First-principles data

At the r2SCAN0 level, Ga7AlS8 in P3m1 shows a calculated electronic band gap of 3.15 eV.
According to rev-vdW-DF2, TaSn2PtTe8 in P3m1 has a volume of 28.9 Å³ per atom.
According to GGA-PBEsol, ε-Pu in Im-3m (remark: not the ground state) has a ρ of 16.38 g/cm^3 and a unit-cell edge length a of 3.671 angstrom. When it is measured, the density is 16.51 g/cm³ (ε, bcc) and a = 3.638 Å (bcc, high-temperature phase, above 750 K).
According to r²SCAN, an ultrathin sheet of niobium disulfide (-1% in-plane uniaxial strain perpendicular to the shortest lattice vector) has a mean nearest-neighbour distance of 2.472 angstrom, a thickness t measured between outermost atomic centres of 3.047 angstrom, a d_min(S–first shell) of 2.472 angstrom, a d_max from S to its first coordination shell of 2.478 angstrom and an in-plane transverse strain of 0.282 %.
At the GGA-PBEsol level, Hf2Re3Fe in R-3m (on the lattice of Hf2Mn3Fe) shows a net magnetization of 0.12 Bohr magnetons per atom.
At the r²SCAN level, BaSn2Te3 in P-3m1 shows an E_f of -0.83 eV atom⁻¹.
According to r²SCAN, Ba3SiN3 in R-3 (remark: doubtful: two programs disagree under PBEsol) has an E_f of -0.94 eV atom⁻¹.
According to r²SCAN, InScGe2O7 in C2 (at the lattice parameters of YScGe2O7) has a harmonic mean of the directional hole effective masses of 1.482 m0, an arithmetic mean of the Voigt and Reuss shear moduli of 54.36 GPa, a Hill Young's modulus EH of 143.2 GPa, a polycrystalline Poisson's ratio ν (Hill average) of 0.317 and an isotropic aggregate VP of 6.514 km/s.
At the optB88-vdW level, YInPb2O7 in Imma (remark: doubtful: it includes the strain energy of another functional's geometry) shows an E_f of -1.63 eV atom⁻¹.
According to GGA-PBEsol, Mn14CrCo in P4/mmm (under 4 GPa) has an electronic DOS in a window of about ±0.4 eV centered on the Fermi energy of 1.411 states/eV per atom.
At the LDA level, VMnIrAu in Pmmm (remark: doubtful) shows an E_f of -0.11 eV atom⁻¹.
According to PBEsol+SOC, VCuSn2 in P4/mmm (remark: not the ground state; doubtful) has an electronic DOS in a window of about ±0.2 eV centered on the Fermi energy of 0.883 states/eV per atom.
According to HSE06+D3, nitrogen in C222_1 (under 0.5 GPa) has a calculated minimum direct energy gap of 9.615 eV and a 50th-percentile optical transition energy of 13.92 eV. Experimentally, N2 (Pa-3) has an optical gap of 8.5 eV (film, 6 K, VUV absorption).
At the GGA-PBEsol level, perovskite YGaO3 shows a volume of 10.9 Å³ per atom.
At the rVV10 level, UBiTe in P4/nmm ((001) biaxial strain, ε = +2%) shows a volume of 32.4 Å³ per atom.
According to HSE, La4N2O3 in C2/m (+1.6% biaxial strain in the (001) plane) has a unit-cell edge length a of 12.38 angstrom, a unit-cell parameter b of 3.742 angstrom, a cell length c of 9.313 angstrom, a ρ of 5.971 g/cm^3, a mean nearest-neighbour distance of 2.405 angstrom and a d_min(N–first shell) of 2.330 angstrom.
At the GGA-PBEsol level, Lu3NiGa2Zn3 in P-62m shows an electronic DOS in a window of about ±0.2 eV centered on the Fermi energy of 0.628 states/eV per atom.
At the r²SCAN level, CaFeSi2O6 in C2/c (FM state) (remark: doubtful: the run may have ended in a false, metastable or unconverged electronic or spin state) shows a unit-cell edge length a of 9.941 angstrom, a unit-cell parameter b of 8.874 angstrom, a cell length c of 5.202 angstrom, a ρ of 3.699 g/cm^3 and a lattice parameter β (conventional cell) of 103.9 °. Experiment gives CaFeSi2O6 (C2/c) a = 9.845, b = 9.029, c = 5.245 Å (single crystal, 298 K, single-crystal X-ray diffraction, on the paper's own axes). Experiment gives CaFeSi2O6 (hedenbergite, monoclinic, C2/c) a density of 3.56 g/cm³.
According to LDA, an ultrathin sheet of OsReO6 (remark: doubtful) has a workfunction of 6.18 eV.
At the optB88-vdW level, K2TaNbO6 in Cm (+2% [001] uniaxial strain) shows a harmonic mean of the directional hole effective masses of 1.631 m0.
At the PET-OMAD-S (machine-learned potential) level, BaZrN2 in P4/nmm (+1.5% uniaxial strain along [001]) shows a ΔE vs. the undeformed cell of 0.957 meV atom⁻¹ and a uniaxial stress (+ tensile, − compressive) of 1.070 GPa.
According to HSE, TlLuTe2 in P6_3/mmc has a bulk modulus K of 33 GPa.
According to B1WC, C13H6F3I2N in P2_12_12_1 (under 6 GPa) has a calculated minimum direct energy gap of 2.595 eV.
According to r²SCAN, Ca3MnN3 in Cmcm (remark: not the ground state) has a net magnetization of 0.29 Bohr magnetons per atom.